* C6H4FNO2 (space group P-1), P = 1.5 GPa: M08-HX theoretical E_gap 7.18 eV
* magnesium oxide (MgO) (space group Fm-3m): HSE06 theoretical E_gap 6.39 eV [observed: band gap = 7.8 eV (rock-salt, approximate)]
* In3Ga3P2As4 (space group P3m1), +2.4% (11-20) biaxial strain: TPSS theoretical E_gap 0.00 eV
* Cd4SnSiO8 (space group P2/m), P = 1.5 GPa: optB88-vdW theoretical E_gap 0.51 eV
* lead metasilicate (PbSiO3) (space group Pmmn): rev-vdW-DF2 theoretical E_gap 3.06 eV
* Cs2Li4UO6 (space group P-3m1): HSE06 theoretical E_gap 4.09 eV
* C4Br4S3 (space group P-1): DSH theoretical E_gap 4.01 eV
* Ag2CaSiS4 (space group Pmn2_1), +3% (001) biaxial strain: HSE06 theoretical E_gap 2.89 eV
* pyrochlore bismuth stannate (space group Fd-3m), uniaxial [110] strain of -1%: HSE06 theoretical E_gap 3.85 eV [observed: unstrained Bi2Sn2O7 (phase not stated): optical gap = 2.79 eV (powder, direct-transition Tauc plot, UV-vis diffuse reflectance)]
* SnGe6Se3Te4 (space group R3m), +1.5% biaxial strain in the (0001) plane: rev-vdW-DF2 theoretical E_gap 0.35 eV
* Ca2PdCuP2 (space group P-6m2), +2% (0001) biaxial strain: r2SCAN theoretical E_gap 0.00 eV
* 15R-SiC (space group R3m), +0.8% uniaxial strain along [1-100]: r2SCAN theoretical E_gap 2.28 eV [observed: unstrained SiC (15R, R3m): band gap = 3.05 eV (indirect, exciton gap)]
* Mo2CrTaN4 (space group P-3m1): HSE06 theoretical E_gap 0.00 eV
* Sr2Pd2Ag (space group Immm): HISS theoretical E_gap 0.00 eV
* Nb2MoWO10 (space group P-4m2): SCAN theoretical E_gap 0.00 eV
* lithium scandate (LiScO2) (space group R-3m): PBEsol theoretical E_gap 3.80 eV
* ZnCdGe2As4 (space group P1): PBEsol theoretical E_gap 0.00 eV
* AsOF (space group Cc), +2% (100) biaxial strain: rVV10 theoretical E_gap 3.85 eV
* Ag2ZnSnS4 (space group I-42m): LDA (remark: doubtful: the gap is so narrow that the bands may be crossed or inverted) theoretical E_gap 0.06 eV
* cesium hexafluoroaluminate (Cs3AlF6) (space group Fm-3m): MS2 theoretical E_gap 6.97 eV
* beta-TeO2 (space group Pbca), -3% biaxial strain in the (001) plane: HSE06+D3 theoretical E_gap 3.34 eV [observed: unstrained TeO2 (Pbca): optical gap = 3.7 eV (optical absorption)]
* Ti3Al7 (space group C2/m), -3.6% biaxial strain in the (001) plane: optB88-vdW theoretical E_gap 0.00 eV
* Cu4ScInAl2S4Se4 (space group C2), +2% biaxial strain in the (100) plane: OFR2 theoretical E_gap 0.91 eV
* Zr2MnZn (space group P4/mmm), P = 7.5 GPa: N12-SX theoretical E_gap 0.00 eV
* K2MnBr4 (space group I4/mmm): HSE06 (remark: not the ground state) theoretical E_gap 3.66 eV
* Ti10ON (space group P-1), +2% uniaxial strain along [001], other dimensions held: HSE06 theoretical E_gap 0.00 eV
* Sr2Ni2As2N (space group C2/m), +2% uniaxial deformation along [001], cell otherwise fixed: HSE06 theoretical E_gap 0.00 eV
* Fe3Sn (space group P6_3/mmc), +0.5% (10-10) biaxial strain: HSEsol theoretical E_gap 0.00 eV
* LiOsBr6 (space group R-3m), P = 1 GPa: HSE06 theoretical E_gap 0.94 eV
* YAuOS (space group Cmme), +2% equibiaxial strain in (001), other strain components zero: HSE06 theoretical E_gap 1.30 eV
* MgZnSe2 (space group R3m), +2.4% (10-10) biaxial strain: sX-LDA theoretical E_gap 2.21 eV
* CuAsSe4 (space group C2/m): AM05 theoretical E_gap 0.00 eV